First-principles data

Crystal	Symmetry	Theory	Remark	Maximum zone-center phonon frequency (no LO-TO splitting) [cm⁻¹]	lab value
CdO	Fm-3m	revTPSS	without LO-TO splitting	268	highest zone-centre phonon 262 cm⁻¹ (rocksalt, infrared measurements)